Benchmark for Sr4Ru3O10 (Cmce)

Curie temperature
- calculated, DFT-r2SCAN: 432 K
- measured: 105 K (by magnetisation measurements)

Volume
- calculated, DFT-r2SCAN: 12.81 Å³/atom
- measured: 12.87 Å³/atom (diffraction)